Simulation summary

Q: What does PBEsol give for PdTe2 in P-3m1 (-4.5% uniaxial strain along [11-20])?
A: The a-axis lattice constant is 4.048 Å, the c is 5.169 Å, the mass density is 8.463 g cm⁻³, the average nearest-neighbor distance is 2.687 Å, the d_min(Te–first shell) is 2.687 Å and the first-shell Te bond distance (max.) is 2.692 Å.
In the lab, unstrained PdTe2 (Cd(OH)2 (C6) type, P-3m1) shows a density of 8.3 g/cm³ (single crystal, X-ray density). In the lab, unstrained PdTe2 (merenskyite, P-3m1) shows a = 4.037, c = 5.132 Å.

Task: estimate the PBEsol result for zinc blende GaAs in F-43m.
Answer: a-axis lattice constant 5.663 Å, mass density 5.289 g cm⁻³, average nearest-neighbor distance 2.452 Å and average distance from Ga to its 4 nearest neighbors 2.452 Å
As measured, it has a = 5.65 Å (300 K) and a density of 5.32 g/cm³ (semi-insulating).

Task: estimate the PBEsol result for hcp Cd.
Answer: a-axis lattice constant 3.012 Å, c 5.287 Å, mass density 8.986 g cm⁻³, average nearest-neighbor distance 3.012 Å, d_min(Cd–first shell) 3.012 Å and first-shell Cd bond distance (max.) 3.164 Å
When Cd (P63/mmc) is measured, a = 2.979, c = 5.616 Å (hcp, polycrystal, 298 K, powder x-ray diffraction) and the density is 8.648 g/cm³ (298 K, cast).

Q: What does PBEsol give for delta′-NbN in P63/mmc (+2% biaxial strain in the (0001) plane)?
A: The a-axis lattice constant is 3.018 Å, the c is 5.447 Å, the mass density is 8.264 g cm⁻³, the average nearest-neighbor distance is 2.211 Å, the d_min(Nb–first shell) is 2.211 Å and the first-shell Nb bond distance (max.) is 2.211 Å.
Experimentally, unstrained NbN (NaCl type, Fm-3m) has a density of 8.371 g/cm³ (298 K, theoretical, from lattice constants). Experimentally, unstrained NbN (hexagonal, P63/mmc) has a = 2.968, c = 5.548 Å.

Q: What does PBEsol give for Nb2AlC MAX phase (at 4 GPa)?
A: The a-axis lattice constant is 3.070 Å, the c is 13.75 Å, the mass density is 6.654 g cm⁻³, the average nearest-neighbor distance is 2.327 Å, the d_min(C–first shell) is 2.160 Å and the first-shell C bond distance (max.) is 2.160 Å.
Measurements on Nb2AlC (P63/mmc) at ambient pressure find a = 3.107, c = 13.888 Å (X-ray diffraction) and a density of 6.34 g/cm³ (polycrystal).

Task: estimate the PBEsol result for tetragonal CaCu2Si2 in I4/mmm.
Answer: a-axis lattice constant 4.009 Å, c 9.790 Å, mass density 4.714 g cm⁻³ and average nearest-neighbor distance 2.508 Å
As measured, it has a = 4.04, c = 10 Å (ThCr2Si2 type).

Q: What does PBEsol give for tetragonal Li2CN2 in I4/mmm (at 6 GPa)?
A: The a-axis lattice constant is 3.473 Å, the c is 8.687 Å, the mass density is 1.708 g cm⁻³, the average nearest-neighbor distance is 1.527 Å, the d_min(N–first shell) is 1.228 Å and the first-shell N bond distance (max.) is 1.228 Å.
When Li2CN2 (I4/mmm) at ambient pressure is measured, a = 3.687, c = 8.668 Å (diffraction). When Li2CN2 (tetragonal, I4/mmm) at ambient pressure is measured, the density is 1.51 g/cm³.

Task: estimate the PBEsol result for wurtzite ZnS in P6_3mc (-3% uniaxial strain along [0001]).
Answer: a-axis lattice constant 3.813 Å, c 6.025 Å, mass density 4.265 g cm⁻³, average nearest-neighbor distance 2.300 Å, d_min(S–first shell) 2.300 Å and first-shell S bond distance (max.) 2.314 Å
When unstrained ZnS (wurtzite 2H, P63mc) is measured, the density is 4.09 g/cm³ (X-ray density). When unstrained ZnS (wurtzite, P63mc) is measured, a = 3.814, c = 6.257 Å.

Task: estimate the PBEsol result for α-Pt2Si.
Answer: a-axis lattice constant 3.930 Å, c 5.940 Å, mass density 15.14 g cm⁻³, average nearest-neighbor distance 2.463 Å, d_min(Pt–first shell) 2.463 Å and first-shell Pt bond distance (max.) 2.970 Å
Experiment gives it a = 3.948, c = 5.963 Å (diffraction) and a density of 16.268 g/cm³ (X-ray).

Q: What does PBEsol give for ZrO2 in P42/nmc (+2% uniaxial strain along [110])?
A: The a-axis lattice constant is 3.614 Å, the c is 5.163 Å, the mass density is 6.070 g cm⁻³, the average nearest-neighbor distance is 2.083 Å, the d_min(Zr–first shell) is 2.083 Å and the first-shell Zr bond distance (max.) is 2.083 Å.
When unstrained ZrO2 (P42/nmc) is measured, a = 3.599, c = 5.159 Å (powder X-ray diffraction). When unstrained ZrO2 (tetragonal, P42/nmc) is measured, the density is 6.1 g/cm³.

Task: estimate the PBEsol result for shandite (Ni3Pb2S2).
Answer: a-axis lattice constant 5.554 Å, c 13.52 Å, mass density 9.029 g cm⁻³ and average nearest-neighbor distance 2.336 Å
Measurements on it find a = 5.576, c = 13.658 Å (shandite (β), 298 K) and a density of 8.87 g/cm³ (shandite, calculated from X-ray cell).

Task: estimate the PBEsol result for SnGeSi4 in I-4m2.
Answer: a-axis lattice constant 3.989 Å, c 17.01 Å, mass density 3.725 g cm⁻³, average nearest-neighbor distance 2.413 Å, d_min(Sn–first shell) 2.550 Å and first-shell Sn bond distance (max.) 2.550 Å

Q: What does r²SCAN give for rhombohedral HfSiC2 in R3m (-2% uniaxial strain along [0001])?
A: The a-axis lattice constant is 3.317 Å, the c is 16.34 Å, the mass density is 7.379 g cm⁻³, the average nearest-neighbor distance is 1.953 Å, the d_min(Hf–first shell) is 2.090 Å and the first-shell Hf bond distance (max.) is 2.181 Å.

Task: estimate the PBEsol result for GaAlN2 in R3m (-1.6% biaxial strain in the (0001) plane).
Answer: a-axis lattice constant 3.090 Å, c 15.48 Å, mass density 4.853 g cm⁻³, average nearest-neighbor distance 1.894 Å, d_min(Al–first shell) 1.884 Å and first-shell Al bond distance (max.) 1.888 Å

Q: What does PBEsol give for löllingite (FeAs2)?
A: The a-axis lattice constant is 5.249 Å, the b is 5.914 Å, the c is 2.842 Å, the mass density is 7.744 g cm⁻³, the average nearest-neighbor distance is 2.328 Å and the d_min(As–first shell) is 2.328 Å.
Experimentally, FeAs2 (Pnnm) has a = 5.291, b = 5.987, c = 2.88 Å (powder XRD, on the paper's own axes) and a density of 7.4 g/cm³ (loellingite).

Task: estimate the PBEsol result for tetragonal RuO2 in P4_2/mnm (at 1.5 GPa).
Answer: a-axis lattice constant 4.456 Å, c 3.089 Å, mass density 7.204 g cm⁻³, average nearest-neighbor distance 1.929 Å, d_min(O–first shell) 1.929 Å and first-shell O bond distance (max.) 1.970 Å
As measured, RuO2 (P42/mnm) at ambient pressure has a density of 7 g/cm³. As measured, RuO2 (tetragonal, P42/mnm) at ambient pressure has a = 4.491, c = 3.106 Å (298 K).

Q: What does PBEsol give for zinc blende AlAs in F-43m?
A: The a-axis lattice constant is 5.681 Å, the mass density is 3.692 g cm⁻³, the average nearest-neighbor distance is 2.460 Å and the average distance from As to its 4 nearest neighbors is 2.460 Å.
As measured, AlAs (F-43m) has a = 5.661 Å (zincblende, 298 K) and a density of 3.72 g/cm³.

Q: What does PBEsol give for B1 CsF?
A: The a-axis lattice constant is 5.957 Å, the mass density is 4.773 g cm⁻³ and the average nearest-neighbor distance is 2.979 Å.
As measured, it has a = 6.02 Å (293 K) and a density of 4.65 g/cm³.

Q: What does PBEsol give for alpha-AlH3 (+1.5% biaxial strain in the (0001) plane)?
A: The a-axis lattice constant is 4.409 Å, the c is 11.72 Å, the mass density is 1.515 g cm⁻³, the average nearest-neighbor distance is 1.727 Å, the d_min(Al–first shell) is 1.727 Å and the first-shell Al bond distance (max.) is 1.727 Å.
Measurements on unstrained AlH3 (α, R-3c) find a = 4.449, c = 11.804 Å and a density of 1.477 g/cm³.

Task: estimate the r²SCAN result for TaN in P-62m.
Answer: a-axis lattice constant 5.199 Å, c 2.911 Å, mass density 14.25 g cm⁻³ and average nearest-neighbor distance 2.082 Å
In the lab, it shows a = 5.191, c = 2.906 Å (ε, hexagonal) and a density of 14.1 g/cm³ (hexagonal, directly measured, not X-ray density).

Task: estimate the PBEsol result for wurtzite ZnO in P6_3mc (-1% biaxial strain in the (0001) plane).
Answer: a-axis lattice constant 3.199 Å, c 5.268 Å, mass density 5.788 g cm⁻³, average nearest-neighbor distance 1.963 Å, d_min(O–first shell) 1.963 Å and first-shell O bond distance (max.) 1.969 Å
Experiment gives unstrained ZnO (P63mc) a = 3.24, c = 5.19 Å. Experiment gives unstrained ZnO (wurtzite, P63mc) a density of 5.675 g/cm³ (298 K, X-ray).

Task: estimate the PBEsol result for gahnite (ZnAl2O4) (at 3 GPa).
Answer: a-axis lattice constant 8.060 Å, mass density 4.652 g cm⁻³, average nearest-neighbor distance 1.914 Å, d_min(Al–first shell) 1.910 Å, first-shell Al bond distance (max.) 1.910 Å and volumetric strain -1.421 %
Measurements on ZnAl2O4 (gahnite, Fd-3m) at ambient pressure find a density of 4.55 g/cm³ (given as specific gravity). Measurements on ZnAl2O4 (spinel, Fd-3m) at ambient pressure find a = 8.086 Å (X-ray diffraction).

Task: estimate the PBEsol result for tetragonal B3N2As in I-4m2.
Answer: a-axis lattice constant 2.834 Å, c 12.14 Å, mass density 4.609 g cm⁻³ and average nearest-neighbor distance 1.700 Å

Q: What does PBEsol give for cubic LaB6 in Pm-3m (at 2.5 GPa)?
A: The a-axis lattice constant is 4.111 Å, the mass density is 4.869 g cm⁻³, the average nearest-neighbor distance is 1.837 Å, the d_min(B–first shell) is 1.640 Å, the first-shell B bond distance (max.) is 1.748 Å and the volumetric strain is -1.342 %.
In the lab, LaB6 (cubic hexaboride, Pm-3m) at ambient pressure shows a = 4.156 Å (300 K, neutron powder diffraction). In the lab, LaB6 (cubic, CsCl type, Pm-3m) at ambient pressure shows a density of 4.72 g/cm³.

Task: estimate the PBEsol result for Ba-I.
Answer: a-axis lattice constant 4.876 Å, mass density 3.933 g cm⁻³, average nearest-neighbor distance 4.223 Å and shortest Ba–X distance (X any atom) 4.223 Å
When it is measured, a = 5.025 Å (cI2) and the density is 3.594 g/cm³ (at STP).

Task: estimate the PBEsol result for hexagonal YGa2 in P6/mmm.
Answer: a-axis lattice constant 4.160 Å, c 4.046 Å, mass density 6.253 g cm⁻³, average nearest-neighbor distance 2.648 Å, d_min(Ga–first shell) 2.402 Å and first-shell Ga bond distance (max.) 2.402 Å
Experimentally, it has a = 4.2, c = 4.1 Å.

Q: What does r²SCAN give for hexagonal LaCu2 in P6/mmm?
A: The a-axis lattice constant is 4.301 Å, the c is 3.861 Å, the mass density is 7.141 g cm⁻³ and the average nearest-neighbor distance is 2.704 Å.
Measurements on it find a = 4.346, c = 3.807 Å (diffraction).

Q: What does r²SCAN give for trigonal GeSi3 in P3m1 (-0.5% uniaxial strain along [0001])?
A: The a-axis lattice constant is 3.868 Å, the c is 6.360 Å, the mass density is 3.161 g cm⁻³, the average nearest-neighbor distance is 2.365 Å, the d_min(Ge–first shell) is 2.381 Å and the first-shell Ge bond distance (max.) is 2.406 Å.

Q: What does PBEsol give for KYS2 in R-3m (-1.5% biaxial strain in the (0001) plane)?
A: The a-axis lattice constant is 3.931 Å, the c is 21.93 Å, the mass density is 3.261 g cm⁻³, the average nearest-neighbor distance is 2.823 Å, the d_min(S–first shell) is 2.720 Å and the first-shell S bond distance (max.) is 2.720 Å.
When unstrained KYS2 (α-NaFeO2 type, R-3m) is measured, a = 4.022 Å (X-ray diffraction).

Task: estimate the r²SCAN result for Cs2AgBiBr6 in Fm-3m.
Answer: a-axis lattice constant 11.34 Å, mass density 4.838 g cm⁻³ and average nearest-neighbor distance 3.056 Å
When it is measured, a = 11.271 Å (double perovskite).

Q: What does PBEsol give for rock-salt SrS in Fm-3m (+1.5% biaxial strain in the (111) plane)?
A: The a-axis lattice constant is 6.004 Å, the mass density is 3.675 g cm⁻³, the average nearest-neighbor distance is 3.002 Å, the d_min(S–first shell) is 3.002 Å, the first-shell S bond distance (max.) is 3.002 Å and the strain perpendicular to the (111) plane is -1.229 %.
Measurements on unstrained SrS (NaCl type, Fm-3m) find a = 6.008 Å. Measurements on unstrained SrS (cubic, Fm-3m) find a density of 3.7 g/cm³ (288 K).

Q: What does PBEsol give for CsCl-type CsBr in Pm-3m?
A: The a-axis lattice constant is 4.247 Å, the mass density is 4.615 g cm⁻³, the average nearest-neighbor distance is 3.677 Å and the average distance from Br to its 8 nearest neighbors is 3.678 Å.
Measurements on it find a = 4.3 Å (CsCl type) and a density of 4.44 g/cm³ (cubic).